DFT results

According to r2SCAN, Ag2MnTeO6 (space group P-31c) has a mean atomic volume of 12.7 Å³ per atom.

According to r2SCAN+rVV10, Cs3Bi2F9 (space group R-3m) has a calculated E_gap of 3.36 eV.

At the r2SCAN level, ThPtGa (space group P-62m) shows a formation enthalpy of -1.14 eV atom⁻¹.

According to PBE, Ti5SiSb2 (space group I4/mcm) has a modulus of elasticity in shear of 67 GPa and an E-modulus of 169 GPa.

According to r2SCAN, CeLuO3 (space group Pnma) has a crystallographic density Dx of 8.37 g/cm^3, an E_compound − E_competing phases of 15 meV per atom and a cohesive energy of 7.11 eV atom⁻¹.

At the PBE level, LiSi2BN4 (space group Pc) shows a formation enthalpy of -0.98 eV atom⁻¹.

At the r2SCAN level, Cs3Cr4O12 (space group R3) (remark: the magnetic order is undecided) shows a net spin moment of 0.16 μ_B/atom.

According to PBE, Rb2LiGdBr6 (space group Fm-3m) has a net spin moment of 0.70 μ_B/atom.

At the r2SCAN level, NaLiCl2 (space group Pna2_1) shows a net spin moment of 0.00 μ_B/atom.

According to r2SCAN, Na2CuO2 (space group Immm) has a net spin moment of 0.00 μ_B/atom.

As measured, CaTa2O6 (Pnma) has a volume of 12.41 Å³/atom (diffraction). At the r2SCAN level, CaTa2O6 (calcium metatantalate) (space group Pmc2_1) shows a mean atomic volume of 12.9 Å³ per atom.

At the DD-RSH-CAM level, lacroixite (NaAl(PO4)F) shows an offset of the lowest direct gap above the band gap calculated with DD-RSH-CAM of 0.00 eV.